formula & space group & system & functional & remark & result & measured \\
\hline
Nb₂RuSi₄Zr & Pm, No. 6 & - & PET-OMAD-S (machine-learned potential) & - & B_0 176 GPa & - \\
MgSc2Ga2 & P4/mbm & - & PBEsol & - & volume per atom 19.4 Å³/atom & volume = 20.07 Å³/atom (293 K, diffraction) \\
high quartz (silica) & - & +1.2% (101̄0) biaxial strain & non-SCC DFTB (tight binding) & - & strain energy 2.507 meV per atom; average of the two in-plane principal stresses (tension taken as positive) 2.587 GPa & - \\
ordered CuGa₀.₅In₀.₅O₂ & P3̄m1, No. 164 & - & PBE+U & - & electron effective mass 0.40 m0 & - \\
CGe₃Si₄ & P4̄3m, No. 215 & -1.5% (001) biaxial strain & PBE & doubtful: it includes the strain energy of another functional's geometry & strain energy 14.33 meV per atom & - \\
HfMo2Si6 & C222 & - & optB86b-vdW & doubtful: the average over energy may be far from the value at the Fermi level itself, and can even change the other way & density of states N(E) averaged over approximately E_F ± 0.2 eV 0.266 states/eV per atom & - \\
B₂GaN₂P & Amm2, No. 38 & cell parameters taken from AlB₂N₂P & LDA & - & electron effective mass 0.33 m0 & - \\
C₅Cr₄Ti & R3̄m, No. 166 & - & MS2 & - & net magnetic moment μ 0.69 μB/atom & - \\